According to DFT-LDA, Ga2CaAs2O7 (R32) has a conduction-band effective mass of 1.42 m₀.

According to r2SCAN meta-GGA, CrPb2 (I4/mmm) (remark: not the ground state) has an E_f of 0.25 eV atom⁻¹.

At the PET-MAD-S 1.6 (machine-learned potential) level, NaClF6 (R-3) shows a C44 of 13.00 GPa, a Poisson's ratio (Hill) of 0.390, a longitudinal sound velocity vl (polycrystalline) of 3.233 km s⁻¹, a polycrystalline transverse sound velocity of 1.374 km s⁻¹ and a θD^el of 199.4 K.

Measurements on TaNO (P21/c) find a band gap of 2.4 eV. At the HSE06 hybrid DFT level, baddeleyite-type TaNO shows a calculated energy gap of 3.11 eV.

At the DFT (PBEsol) level, VHfB2 (Amm2) shows an atomic volume of 10.8 Å³/atom.

At the vdW-DF3-opt2 level, Ga3InP2Sb2 (Pm) shows a near-Fermi-level density of states (DOS, window half-width ≈ 0.2 eV) of 0.044 states/eV per atom.

According to r2SCAN meta-GGA, Cd3STe2 (P63mc) has an E_f of -0.61 eV atom⁻¹.

At the DFT (PBEsol) level, GaAuMg2Sr (I4mm) shows a near-Fermi-level density of states (DOS, window half-width ≈ 0.2 eV) of 0.619 states/eV per atom, an unscreened plasma energy averaged over polarisation directions of 5.646 eV, an in-plane Drude plasma frequency of 5.506 eV, a c-axis unscreened plasma energy of 5.917 eV, an orientation-averaged ρλ product of 11.17 10⁻¹⁶ Ω m² and a resistivity–mean free path product in the basal plane of 10.64 10⁻¹⁶ Ω m².

According to DFT (PBEsol), NbPt4 (I4/m) has an E_f of -0.54 eV atom⁻¹.

According to SCAN, AuRaSF (P4/nmm) has a calculated energy gap of 0.58 eV.

According to DD-RSH-CAM, Mg2Be2Se3Te (R3m) (-1% uniaxial deformation along [1-100]) has a calculated lowest direct band-gap energy E_dir of 2.562 eV.

At the DFT (PBEsol) level, Mo2V3 (R-3m) (-2.25% uniaxial deformation along [0001]) shows a near-Fermi-level density of states (DOS, window half-width ≈ 0.2 eV) of 0.945 states/eV per atom, a strain-induced change in total energy of 2.878 meV/atom and a stress along the uniaxial loading direction (positive for tension) of -2.497 GPa.

According to MACE-MPA-0 (machine-learned potential), SrAgZn2Al (Imm2) has a VRH shear modulus G of 20.29 GPa, an isotropic Young's modulus in the Voigt–Reuss–Hill (VRH) scheme of 53.60 GPa, a Poisson's ratio (Hill) of 0.321, a longitudinal sound velocity vl (polycrystalline) of 3.780 km s⁻¹, a polycrystalline transverse sound velocity of 1.940 km s⁻¹ and a θD^el of 231.7 K.

According to SCAN+rVV10, ordered Fe2Sb0.5As0.5 (Imma) has a net magnetic moment μ of 1.78 Bohr magnetons per atom.

At the OFR2 level, NbTaY2Si2 (P-4m2) shows an atomic volume of 20.3 Å³/atom.

According to MS2, Rh2Ru (Immm) (remark: doubtful: it includes the strain energy of another functional's geometry) has an E_f of 0.02 eV atom⁻¹.

Experiment gives PbO (P4/nmm) a volume of 19.65 Å³/atom (30 K, diffraction). At the rVV10 level, α-PbO (P4/nmm) shows an atomic volume of 20.8 Å³/atom.

At the DFT (PBEsol) level, Sc2MgSiO6 (R-3) shows a compression modulus of 151 GPa.

At the DFT-LDA level, AuMgF4 (P21/c) shows an atomic volume of 11.7 Å³/atom.

At the optB88-vdW level, ZnSiSb2 (Pna21) (remark: doubtful: it includes the strain energy of another functional's geometry) shows an E_f of 0.13 eV atom⁻¹.

At the HSE06 hybrid DFT level, Sn2CuAu2Co (Immm) (+0.75% uniaxial deformation along [100]) (remark: not the ground state) shows a near-Fermi-level density of states (DOS, window half-width ≈ 0.2 eV) of 0.311 states/eV per atom, a spin polarisation in the vicinity of the Fermi level of -15.68 % and a largest local spin magnetic moment μ_spin of 2.047 μB.

Measurements on IrMo (Pmma) find a volume of 14.64 Å³/atom (diffraction). At the PET-OMat-S (machine-learned potential) level, IrMo (Amm2) shows an atomic volume of 15.1 Å³/atom.

As measured, NiSi (Pnma) has a formation enthalpy of -20.5 kcal/mol (298 K, listed as formation energy). According to MACE-MPA-0 (machine-learned potential), NiSi (Immm) (remark: doubtful: it relaxed to a cell whose proportions differ from the given one's by over 8%) has an E_f of -0.40 eV atom⁻¹.

According to r2SCAN+rVV10, Hf2SnSe4Te2 (P3m1) (remark: without LO-TO splitting) has a maximum zone-center phonon frequency (no LO-TO splitting) of 230 cm^-1.

According to MS0, HgGa4P4Se (R3m) has a mh* (harmonic average over directions) of 0.318 m₀.

At the HSE06 hybrid DFT level, InBaBO3F2 (P63/m) (remark: doubtful: it includes the strain energy of another functional's geometry) shows an E_f of -2.77 eV atom⁻¹.

At the r2SCAN meta-GGA level, MgTiCuZn (F-43m) (+3% biaxial strain in the (110) plane) shows an atomic volume of 15.7 Å³/atom.

At the rVV10 level, Nb4C2SeSTe2 (Cm) (biaxially strained by +1% in the (100) plane) shows a calculated energy gap of 0.00 eV.

At the r2SCAN meta-GGA level, ZnBeTe2 (P-4m2) (+1.5% uniaxial deformation along [001]) shows a strain-induced change in total energy of 1.046 meV/atom and a stress along the uniaxial loading direction (positive for tension) of 0.903 GPa.

According to r2SCAN meta-GGA, Y6C3Se2S (C2/m) (remark: without LO-TO splitting) has a maximum zone-center phonon frequency (no LO-TO splitting) of 462 cm^-1.

According to HSE06 hybrid DFT, Pt2SeS (Fmmm) has a d_max from S to its first coordination shell of 2.358 Å.

At the DFT (PBEsol) level, ScGa3Zn2O8 (R-3m) (at the lattice parameters of Zn2Ga3AlO8) shows a calculated energy gap of 2.93 eV.